1. zincblende aluminium arsenide (F$\bar{4}$3m), -1% biaxial strain in the (111) plane: r2SCAN+D3(BJ) theoretical smallest direct gap 2.719 eV; vs experiment: unstrained AlAs (F-43m): smallest direct gap = 3.13 eV
2. tetragonal strontium hafnium oxide (I4/mcm), -1.5% biaxial strain in the (110) plane: optB88-vdW theoretical smallest direct gap 4.200 eV; vs experiment: SrHfO3 (Pnma): band gap = 6.1 eV (film, spectroscopic ellipsometry)
3. Cs$_{2}$SrPb$_{2}$Se$_{4}$ (C2/m): TASK theoretical smallest direct gap 2.100 eV
4. ZnAl2O4 spinel (Fd-3m), -2.25% uniaxial strain along [111]: r²SCAN theoretical smallest direct gap 4.702 eV
5. IrLiSe2 (R-3m, no. 166): DSH theoretical smallest direct gap 2.054 eV
6. Cs$_{2}$RbAlF$_{6}$ (Fm$\bar{3}$m): GW (G0W0@r2SCAN) theoretical smallest direct gap 10.56 eV
7. ScGaWO$_{6}$ (P$\bar{3}$1c), on the lattice of ScInWO6: DD-RSH-CAM theoretical smallest direct gap 4.774 eV
8. Sr2LiO2Br (R-3m): HISS+SOC theoretical smallest direct gap 5.208 eV
9. ordered AlP$_{0.2}$As$_{0.6}$Sb$_{0.2}$ (Imm2): r2SCAN0 theoretical smallest direct gap 2.728 eV
10. ordered Na$_{0.5}$Li$_{0.5}$InSe$_{2}$ (I$\bar{4}$): DD-RSH-CAM theoretical smallest direct gap 3.096 eV
11. Mg3Zn2S5 (R3m), on the lattice of Cd3Zn2S5: r²SCAN theoretical smallest direct gap 2.749 eV
12. Ca$_{3}$SiO$_{5}$ (C3S) (P$\bar{4}$3m): HSE theoretical smallest direct gap 4.926 eV, shear modulus (Hill average) 45.31 GPa, Young's modulus (Hill average) 119.4 GPa, elastic constant C11 146.6 GPa, elastic constant C12 90.33 GPa, elastic constant C44 62.38 GPa; vs experiment: Ca3SiO5 (phase not stated): Young's modulus = 135 GPa
13. K$_{2}$SrSnS$_{4}$ (I$\bar{4}$2m), -4.5% biaxial strain in the (001) plane, other dimensions held: HSE theoretical smallest direct gap 3.542 eV
14. Ba$_{3}$SrNb$_{2}$O$_{9}$ (P$\bar{3}$m1): M08-SO theoretical smallest direct gap 7.510 eV
15. ordered Mg$_{0.75}$Zn$_{0.25}$O (Pmmm): r2SCANh theoretical smallest direct gap 5.257 eV
16. ScIn3Se6 (R3): WC theoretical smallest direct gap 0.565 eV
17. Ga$_{2}$Se$_{3}$ (gallium sesquiselenide) (I4$_{1}$md), +2.4% biaxial strain in the (001) plane: GGA-PBEsol theoretical smallest direct gap 1.699 eV; vs experiment: unstrained Ga2Se3 (α, sphalerite, F-43m): smallest direct gap = 2.1 eV
18. ordered In$_{0.2}$Ga$_{0.6}$Al$_{0.2}$P (R3m), on the lattice of InGa3AlAs5: r²SCAN theoretical smallest direct gap 0.972 eV
19. ordered GaP$_{0.4}$As$_{0.4}$Sb$_{0.2}$ (R3m), +0.5% biaxial strain in the (10-10) plane: PBEsol0+SOC theoretical smallest direct gap 0.950 eV, energy relative to the unstrained cell 0.603 meV/atom, mean in-plane stress, positive in tension 0.848 GPa
20. MgSnF$_{6}$ (magnesium hexafluorostannate) (Fm$\bar{3}$m), at 4 GPa: GGA-PBEsol theoretical smallest direct gap 5.299 eV
21. TiMnCoSn (F-43m), +3% biaxial strain in the (001) plane: LAK theoretical smallest direct gap 0.496 eV
22. InSe (indium(II) selenide) (C2/m), +1.5% biaxial strain in the (100) plane: DSH theoretical smallest direct gap 2.318 eV; vs experiment: unstrained InSe (rhombohedral, R3m): smallest direct gap = 1.35 eV
23. hexagonal zinc telluride (P6$_{3}$mc), -1.5% uniaxial strain along [11-20]: r2SCAN0 theoretical smallest direct gap 3.183 eV; vs experiment: ZnTe (P63mc): band gap = 2.3 eV (nanostructure, micro-photoluminescence of single nanowires at room temperature)
24. Ti2PtS4Se2 (P3m1), on the lattice of Hf2PtS4Se2: rVV10 (remark: doubtful: the gap is so narrow that the bands may be crossed or inverted) theoretical smallest direct gap 0.062 eV